formula & space group & functional & remark & result & experimental value \\
\hline
alpha-NaFeO2-type KBiSe2 & - & HSE & - & lattice constant a 4.270 Å; lattice constant c 23.158 Å & a = 4.264, c = 23.029 Å (298 K, synchrotron powder diffraction) \\
PbBi2S4 & Pnma & optB86b-vdW & - & lattice constant a 11.728 Å; lattice constant b 4.087 Å; lattice constant c 14.583 Å & a = 11.742, b = 4.081, c = 14.522 Å (diffraction, on the paper's own axes) \\
face-centered cubic nickel & - & r²SCAN & - & lattice constant a 3.478 Å & a = 3.517 Å (fcc) \\
Co2MnGe & Fm-3m & BEEF-vdW & - & lattice constant a 5.754 Å & a = 5.748 Å \\
Ba4Ag3Ge20 & Pm-3n & AM05 & - & lattice constant a 10.816 Å & a = 10.84 Å (diffraction) \\
Na2ZnGe2Se6 & I4/mcm & revPBE & - & lattice constant a 8.189 Å; lattice constant c 19.303 Å & a = 7.757, c = 18.734 Å (293 K, diffraction) \\
Ag6Mo10O33 & P-1 & r2SCANh & - & lattice constant a 7.511 Å; lattice constant b 8.204 Å; lattice constant c 11.275 Å; cell angle α 83.41 degrees; cell angle β 77.25 degrees; cell angle γ 74.47 degrees & - \\
Li2ZnGe & F-43m & GGA-PBE & - & lattice constant a 6.168 Å & a = 6.123 Å (cubic, single crystal, 298 K, single-crystal X-ray diffraction) \\
beta-Ti3Au & Pm-3n & r2SCAN+D3 & - & lattice constant a 5.053 Å & a = 5.095 Å (A15) \\
B2 IrAl & - & revPBE+D3 & - & lattice constant a 2.970 Å & a = 2.983 Å (powder) \\
delta-TaN & Fm-3m & MS2 & - & lattice constant a 4.379 Å & a = 4.323 Å (cubic, powder) \\
wolframite nickel tungstate & - & r2SCANh & - & lattice constant a 4.588 Å; lattice constant b 5.654 Å; lattice constant c 4.892 Å; cell angle β 89.87 degrees & a = 4.599, c = 4.907 Å (monoclinic wolframite, diffraction, on the paper's own axes) \\
Ag2PdO2 & Immm & r²SCAN & - & lattice constant a 3.012 Å; lattice constant b 4.552 Å; lattice constant c 9.948 Å & a = 3.008, b = 4.555, c = 9.898 Å (diffraction, on the paper's own axes) \\
zinc blende indium antimonide & - & GGA-PBE & - & lattice constant a 6.633 Å & a = 6.479 Å (cubic) \\
monoclinic arsenic tritelluride & - & OFR2 & - & lattice constant a 14.463 Å; lattice constant b 4.013 Å; lattice constant c 9.876 Å; cell angle β 95.28 degrees & a = 14.4 Å (300 K, on the paper's own axes) \\
LaSbS2Br2 & P21/c & r2SCANh & - & lattice constant a 8.789 Å; lattice constant b 9.314 Å; lattice constant c 17.939 Å; cell angle β 103.75 degrees & - \\
δ-CsPbI3 & Pnma & LDA & - & lattice constant a 10.156 Å; lattice constant b 4.679 Å; lattice constant c 17.248 Å & a = 10.455, b = 4.801, c = 17.773 Å (powder X-ray diffraction, on the paper's own axes) \\
barium manganese fluoride & Cmc2_1 & LDA & - & lattice constant a 4.162 Å; lattice constant b 14.650 Å; lattice constant c 5.768 Å & a = 4.22 Å (on the paper's own axes) \\
CuSiO3·H2O & R-3 & r2SCAN+rVV10 & - & lattice constant a 14.528 Å; lattice constant c 7.730 Å & a = 14.566, c = 7.778 Å (dioptase, single crystal, X-ray diffraction) \\
vanadium(III) chloride & R-3 & revPBE+D3 & - & lattice constant a 5.905 Å; lattice constant c 17.056 Å & a = 6.012 Å (BiI3 type) \\
CrBr3 & R-3 & B3LYP & it relaxed far from the starting structure & lattice constant a 6.533 Å; lattice constant c 30.946 Å & a = 6.26, c = 18.2 Å (BiI3 type, rhombohedral, hexagonal axes) \\
calcium tungstate & I4_1/a & HSE & - & lattice constant a 5.259 Å; lattice constant c 11.406 Å & a = 5.242, c = 11.372 Å (scheelite, 298 K, X-ray diffraction) \\
olivine-type beryllium aluminate & - & HSE & - & lattice constant a 9.390 Å; lattice constant b 5.466 Å; lattice constant c 4.416 Å & a = 9.396, b = 5.471, c = 4.424 Å (298 K, diffraction, on the paper's own axes) \\
palladium(II) selenide & P4_2/mbc & AM05 & - & lattice constant a 11.574 Å; lattice constant c 7.007 Å & a = 11.565, c = 6.998 Å (153 K, diffraction) \\